Computed values

When SiO2 in C2221 is calculated with mBJ, the calculated bandgap energy is 9.0 eV. Measurements on SiO2 (α-quartz, P3121) find a band gap of 8.9 eV.

When CHfNNb in R3m is calculated with PET-OMat-S (machine-learned potential), the ΔE<sub>f</sub> is -1.1 eV per atom.

We ran GGA-PBE on GeNi in Pm-3m and found that its N(E) within ~0.2 eV of E<sub>F</sub> is 0.535 states/eV per atom and its mean Fermi speed is 6.281 10⁵ m/s.

When InP is calculated with PBE0@PBE, the calculated lowest direct bandgap is 2.016 eV. Experimentally, InP (F-43m) has a band gap of 1.35 eV (sphalerite, at Γ).

We ran PET-OMat-S (machine-learned potential) on CN<sub>2</sub>Ta<sub>6</sub> in P-31m (P-31m order with 33% unlike pairs) and found that its ΔE<sub>f</sub> is -0.8 eV per atom.

When Ru<sub>2</sub>S<sub>7</sub>Sr<sub>3</sub> in C2/m (at 1 GPa) is calculated with GGA-PBEsol (remark: doubtful), the N(E) within ~0.4 eV of E<sub>F</sub> is 0.504 states/eV per atom.

When Fe<sub>3</sub>O<sub>6</sub>Te in R3 is calculated with MACE-MPA-0 (machine-learned potential), the G<sub>H</sub> is 40.34 GPa, the E<sub>VRH</sub> is 104.7 GPa, the c<sub>11</sub> is 137.0 GPa, the c<sub>12</sub> is 56.34 GPa, the c<sub>13</sub> is 55.43 GPa and the c<sub>33</sub> is 172.6 GPa.

We ran GGA-PBEsol on AlGaN<sub>2</sub> in P3m1 (+2% biaxial strain in the (0001) plane, other dimensions held) and found that its lowest optical-branch frequency at the BZ center (negative for an imaginary mode) is 184.2 1/cm.

When CdF<sub>6</sub>Sn in R-3 (+3% biaxial strain in the (0001) plane) is calculated with GGA-PBE, the volume is 18 Å3/atom. Experimentally, unstrained CdF6Sn (R-3) has a volume of 15.06 Å³/atom (diffraction).

We ran GW (G₀W₀@PBEsol) on K2TaNbO6 in Fm-3m and found that its calculated bandgap energy is 2.8 eV. Experimentally, KTa0.5Nb0.5O3 (alloy) has a band gap of 3.6 eV.

We ran PBE+U on K3YNi2O6 in Pnnm and found that its maximum site-projected spin moment is 1.940 Bohr magnetons.

We ran HSEsol on a freestanding sheet of MoSe<sub>2</sub>SnTe<sub>2</sub> (remark: doubtful: this k-mesh is coarse for a metal) and found that its WF is 5.3 eV.